Simulation summary

1. L12 Ni3Fe, -4.5% biaxial strain in (001), no Poisson relaxation: GGA-PBE density of states at the Fermi level 0.730 states/eV per atom, mean Fermi velocity 3.191 10⁵ m/s, spin polarisation near the Fermi level -60.28 %, largest spin moment on one atom 2.790 μB, energy relative to the unstrained cell 70.99 meV/atom, mean in-plane stress, positive in tension -25.30 GPa [expt.: unstrained Ni3Fe (Pm-3m): ordered moment = 2.97 μB (for Fe, neutron diffraction)]
2. Pt5NiGe2Si2 [Cm], -2% biaxial strain in the (001) plane: LDA density of states at the Fermi level 0.343 states/eV per atom, mean in-plane stress, positive in tension -5.772 GPa
3. trigonal NbMoSe3S [No. 156], +3% biaxial strain in (0001), no Poisson relaxation: GGA-PBEsol density of states at the Fermi level 0.533 states/eV per atom
4. rhombohedral Ti2O3 [No. 167], at p = 15 GPa: GGA-PBEsol density of states at the Fermi level 0.394 states/eV per atom
5. tetragonal Mg7La [No. 123]: r²SCAN density of states at the Fermi level 0.492 states/eV per atom, shear modulus (Hill average) 25.59 GPa, Young's modulus (Hill average) 62.62 GPa, elastic constant C11 80.09 GPa, elastic constant C12 7.12 GPa, elastic constant C13 28.03 GPa
6. orthorhombic SrZrSi2 [No. 38], +0.5% (001) biaxial strain: GGA-PBEsol density of states at the Fermi level 0.526 states/eV per atom, mean Fermi velocity 3.920 10⁵ m/s, energy relative to the unstrained cell 0.540 meV/atom, mean in-plane stress, positive in tension 0.780 GPa
7. RuBN2 [P-6m2]: r²SCAN density of states at the Fermi level 0.243 states/eV per atom, mean Fermi velocity 6.258 10⁵ m/s
8. tetragonal CuNi7C2 [No. 123]: LDA (remark: doubtful) density of states at the Fermi level 1.165 states/eV per atom, largest spin moment on one atom 0.499 μB